Computed values

Formula & Symmetry & Case & Method & Result & experiment \\
\hline
hexagonal ErMnO$_3$ & P6$_3$cm, #185 & - & PBE+U & cell parameter a 6.155 angstrom; c 11.50 angstrom & a = 6.117, c = 11.435 Å (hexagonal YMnO3 type) \\
SrP$_3$ & C2/m, #12 & P = 1 GPa & r²SCAN & cell parameter a 9.158 angstrom; b lattice parameter 7.296 angstrom; c 5.697 angstrom; crystallographic density D$_x$ 3.431 g/cm^3; ⟨d$_{NN}$⟩ 2.393 angstrom; shortest Sr–X distance (X in the first shell) 3.025 angstrom & SrP3 (C2/m): a = 9.199 Å (quoted crystal data, on the paper's own axes) \\
Co$_3$Si & P6$_3$/mmc, #194 & - & r²SCAN & cell parameter a 4.892 angstrom; c 3.909 angstrom; crystallographic density D$_x$ 8.399 g/cm^3; ⟨d$_{NN}$⟩ 2.411 angstrom; shortest Si–X distance (X in the first shell) 2.412 angstrom; largest Si–ligand distance in the first coordination shell 2.446 angstrom & a = 4.98, c = 4.07 Å (powder) \\
HfZrTiRuN$_4$ & P2/m, #10 & +1.5% (001) biaxial strain & r²SCAN & cell parameter a 5.281 angstrom; b lattice parameter 3.258 angstrom; c 5.441 angstrom; crystallographic density D$_x$ 9.020 g/cm^3; ⟨d$_{NN}$⟩ 2.202 angstrom; shortest Ru–X distance (X in the first shell) 2.210 angstrom & - \\
WMo3Se8 & P-6m2 & - & r2SCAN+D3(BJ) & cell parameter a 3.301 angstrom; c 26.04 angstrom; crystallographic density D$_x$ 7.455 g/cm^3; ⟨d$_{NN}$⟩ 2.527 angstrom & - \\
Zr$_4$Se$_2$TeS$_5$ & Cm, #8 & - & r2SCAN+rVV10 & cell parameter a 12.42 angstrom; b lattice parameter 7.473 angstrom; c 8.816 angstrom; crystallographic density D$_x$ 4.489 g/cm^3; ⟨d$_{NN}$⟩ 2.605 angstrom; β angle of the conventional unit cell 132.8 deg & - \\
CuWS$_4$ & P2/c, #13 & P = 6 GPa & r²SCAN & cell parameter a 5.103 angstrom; b lattice parameter 6.815 angstrom; c 5.833 angstrom; crystallographic density D$_x$ 6.152 g/cm^3; ⟨d$_{NN}$⟩ 2.290 angstrom; shortest Cu–X distance (X in the first shell) 2.296 angstrom & - \\
Pb$_3$SnTe$_4$ & C2/m, #12 & -0.5% (001) biaxial strain & r²SCAN & cell parameter a 15.16 angstrom; b lattice parameter 4.569 angstrom; c 7.990 angstrom; crystallographic density D$_x$ 7.630 g/cm^3; ⟨d$_{NN}$⟩ 3.216 angstrom; shortest Te–X distance (X in the first shell) 3.192 angstrom & - \\
Mg$_2$Y$_3$ & P4/mmm, #123 & P = 1.5 GPa & r²SCAN & cell parameter a 3.722 angstrom; c 20.21 angstrom; crystallographic density D$_x$ 3.741 g/cm^3; ⟨d$_{NN}$⟩ 3.289 angstrom; shortest Mg–X distance (X in the first shell) 3.254 angstrom; largest Mg–ligand distance in the first coordination shell 3.268 angstrom & - \\
ZnSe & Fm-3m & at 4 GPa & r²SCAN & cell parameter a 5.238 angstrom; crystallographic density D$_x$ 6.673 g/cm^3; ⟨d$_{NN}$⟩ 2.619 angstrom; shortest Zn–X distance (X in the first shell) 2.619 angstrom; largest Zn–ligand distance in the first coordination shell 2.619 angstrom; volumetric strain -4.378 % & ZnSe (stilleite, cubic, F-43m) at ambient pressure: density = 5.263 g/cm³ (298 K, X-ray cell volume) \\
RbTiPO$_5$ & Pna2$_1$, #33 & P = 10 GPa & PBEsol & cell parameter a 12.51 angstrom; b lattice parameter 6.295 angstrom; c 10.26 angstrom; crystallographic density D$_x$ 4.018 g/cm^3; ⟨d$_{NN}$⟩ 1.735 angstrom; shortest P–X distance (X in the first shell) 1.523 angstrom & RbTiPO5 (KTP type, Pna21) at ambient pressure: density = 3.64 g/cm³; RbTiPO5 (Pna21): a = 12.995, b = 6.518, c = 10.582 Å (diffraction, on the paper's own axes) \\
ordered Hg$_{0.5}$Zn$_{0.5}$O & R$\bar{3}$m, #166 & - & HSE06 & cell parameter a 3.240 angstrom; c 18.04 angstrom; crystallographic density D$_x$ 9.050 g/cm^3; ⟨d$_{NN}$⟩ 2.010 angstrom; shortest Hg–X distance (X in the first shell) 1.967 angstrom; largest Hg–ligand distance in the first coordination shell 1.967 angstrom & - \\
RuPd$_3$ & Pm$\bar{3}$m, #221 & - & r²SCAN & cell parameter a 3.877 angstrom; crystallographic density D$_x$ 11.98 g/cm^3; ⟨d$_{NN}$⟩ 2.741 angstrom & - \\
MgHf$_4$N$_5$ & I4/m, #87 & - & r²SCAN & cell parameter a 7.092 angstrom; c 4.470 angstrom; crystallographic density D$_x$ 11.94 g/cm^3; ⟨d$_{NN}$⟩ 2.223 angstrom; shortest Mg–X distance (X in the first shell) 2.222 angstrom; largest Mg–ligand distance in the first coordination shell 2.235 angstrom & - \\
Nb$_6$AgHg$_3$ & Amm2, #38 & - & r²SCAN & cell parameter a 4.812 angstrom; b lattice parameter 4.812 angstrom; c 16.22 angstrom; crystallographic density D$_x$ 11.20 g/cm^3; ⟨d$_{NN}$⟩ 2.858 angstrom & - \\
LuNiC$_2$ & P4/nmm, #129 & - & r²SCAN & cell parameter a 3.438 angstrom; c 7.350 angstrom; crystallographic density D$_x$ 9.849 g/cm^3; ⟨d$_{NN}$⟩ 1.791 angstrom & - \\